PBE+D3(BJ) run on wurtzite InSb (space group P63mc, #186) finished: volume per atom = 35.0 Å3/atom [expt.: InSb (F-43m): volume 33.98 Å³/atom (diffraction)]
PBE run on HfGeO4 (space group Cmmm) finished: calculated Eg = 1.21 eV
PBE run on Sn3Sb4 (space group I-43d, #220), at 20 GPa finished: electronic DOS in a window of about ±0.4 eV centered on the Fermi energy = 0.509 states/eV per atom
vdW-DF-cx run on ordered Mg0.5Hg0.5S (space group R3m, #160), +3% biaxial strain in the (0001) plane finished: softest optical mode frequency at q = 0 (negative if unstable) = 42.51 cm⁻¹
PBEsol run on alumotantite (AlTaO4), +1% biaxial strain in the (001) plane finished: electron effective mass m* = 0.88 m_0
PBEsol run on Li2NbSe2 (space group P-4m2, #115), +0.8% biaxial strain in the (001) plane finished: volume per atom = 20.3 Å3/atom
TPSS run on SnS2, 2D sheet, +2% biaxial strain in its plane finished: hole eff. mass (directional harmonic avg.) = 0.515 m_0, strain energy = 7.047 meV per atom, average in-plane stress (tensile positive) = 1.587 N/m
PET-OMat-S (machine-learned potential) run on ScBa2BiO6 (space group P4/mmm, #123), +4.5% biaxial strain in the (001) plane finished: volume per atom = 16.6 Å3/atom